TlMnCrO4 [P21/m, monoclinic]
functional: r²SCAN+rVV10
bulk modulus B_0: 84 GPa

Ba2BiInTe5 [Cmc21, orthorhombic]
functional: r²SCAN+rVV10
bulk modulus B_0: 33 GPa

α-sodium vanadium trioxide
functional: DFT-r2SCAN
bulk modulus B_0: 37 GPa

K2GdReH6 [Fm-3m, cubic]
functional: DFT-r2SCAN
bulk modulus B_0: 60 GPa

BaLu3ZrN5 [R3m, rhombohedral]
functional: DFT-r2SCAN
bulk modulus B_0: 161 GPa

La2Pt2Zn [Immm]
functional: DFT-r2SCAN
bulk modulus B_0: 98 GPa

Sc4Ni5Ga3 [Pm, monoclinic]
functional: DFT-PBE
bulk modulus B_0: 114 GPa

sodium borofluoride (NaBF4) [C2221, orthorhombic]
functional: DFT-PBE
bulk modulus B_0: 1 GPa

YAlC [Cmcm, orthorhombic]
functional: DFT-r2SCAN
bulk modulus B_0: 107 GPa

TiMoReB6 [R3m, rhombohedral], no spin
functional: DFT-r2SCAN
bulk modulus B_0: 305 GPa

Ta4B3C2 [Cmcm, orthorhombic]
functional: DFT-PBE
bulk modulus B_0: 307 GPa

ruthenium monoboride (RuB) [I41md, tetragonal]
functional: DFT-r2SCAN
bulk modulus B_0: 319 GPa
lab value: RuB (P-6m2): bulk modulus 261 GPa (powder)

RbCuNpS3 [Cmcm, orthorhombic]
functional: DFT-r2SCAN
bulk modulus B_0: 36 GPa

Sc2Ni2Sb [P4/mbm, tetragonal]
functional: DFT-r2SCAN
bulk modulus B_0: 111 GPa

SrRh2P2 [I4/mmm]
functional: DFT-r2SCAN
bulk modulus B_0: 94 GPa

ErPdB4 [I4/mmm]
functional: DFT-r2SCAN
bulk modulus B_0: 195 GPa